Simulation summary

EuIr2P2 (space group P4/nmm) | DFT-r2SCAN | bulk modulus B0 178 GPa
Cs2TlBiF6 (space group Fm-3m) | DFT-HSE06 | cell volume per atom 24.2 Å^3/atom; vs observed: volume = 23.01 Å³/atom (diffraction)
CeCu2Ge2 (space group I4/mmm) | DFT-PBE | cell volume per atom 17.7 Å^3/atom
HgAu2O4 (space group I4_1/a, no. 88) | r2SCAN+D4 | theoretical density 11.93 g/cm³ | energy above the convex hull of competing phases -80 meV atom⁻¹
Ta7Te4 (space group Amm2, no. 38) | r2SCAN+rVV10 | calculated E_gap 0.00 eV
SiC2F5 (space group P-1, no. 2) | r2SCAN+rVV10 | formation energy per atom -2.39 eV/atom
Ag2BaSnS4 (space group I222) | DFT-HSE06 | formation energy per atom -0.90 eV/atom
La3NSe3 (space group Pnma, no. 62) | DFT-r2SCAN | theoretical density 5.89 g/cm³ | energy above the convex hull of competing phases -13 meV atom⁻¹ | cohesive energy (E_coh) 5.68 eV/atom
CoV2O6 (space group P4_2/mnm, no. 136) | DFT-r2SCAN | cell volume per atom 9.3 Å^3/atom; vs observed: CoV2O6 (C2): volume = 11.12 Å³/atom (diffraction)
K2Si5S11 (space group P1, no. 1) | r2SCAN+rVV10 | theoretical density 2.30 g/cm³ | cohesive energy (E_coh) 4.25 eV/atom
LiMnVO5 (space group P-1) | DFT-PBEsol | max. atomic moment 2.10 Bohr magnetons | μ0M 0.00 T | E(lowest non-FM order) − E(FM) -108 meV per magnetic atom
ordered Rb0.5Na0.5Cu2P (space group R3m, no. 160) | DFT-HSE06 | formation energy per atom -0.26 eV/atom
NbNCl (space group P2_1/m, no. 11) | r2SCAN+rVV10 | formation energy per atom -1.41 eV/atom
NaZn4Sb3 (space group R-3m, no. 166) | DFT-PBE | net magnetic moment μ 0.00 Bohr magnetons per atom
YMnOs (space group Imma, no. 74) | DFT-r2SCAN | max. atomic moment 3.55 Bohr magnetons | μ0M 0.00 T | magnitude of the spin polarisation P at the Fermi energy 0.0 % | E(lowest non-FM order) − E(FM) -82 meV per magnetic atom
TlLu2CuS4 (space group P2/m, no. 10) | DFT-HSE06 | calculated E_gap 1.91 eV
Sr2SbCl (space group I4_1/amd, no. 141) | HSEsol | calculated direct gap Eg^dir 1.37 eV | calculated band gap with SOC 1.33 eV | theoretical density 4.09 g/cm³ | energy above the convex hull of competing phases 73 meV atom⁻¹
LiVN2 (space group P4/nmm) | DFT-HSE06 | cell volume per atom 10.8 Å^3/atom
Ti2N (space group R-3m) | DFT-r2SCAN | net magnetic moment μ 0.00 Bohr magnetons per atom
NaMn2O4 (space group C2/m, no. 12) | DFT-PBE | net magnetic moment μ 0.71 Bohr magnetons per atom
Bi7O5F11 (space group C2) | r2SCAN+rVV10 | theoretical density 8.69 g/cm³ | energy above the convex hull of competing phases -5 meV atom⁻¹ | cohesive energy (E_coh) 4.07 eV/atom
Ni5Be4P (space group P4/m, no. 83) | DFT-r2SCAN | theoretical density 6.52 g/cm³ | cohesive energy (E_coh) 4.59 eV/atom | DOS at EF 0.505 per eV per atom
NaIn2CrF6 (space group Fm-3m) | DFT-PBE | bulk modulus B0 41 GPa
ScNiB2 (space group Pnma, no. 62) | DFT-PBE | bulk modulus B0 186 GPa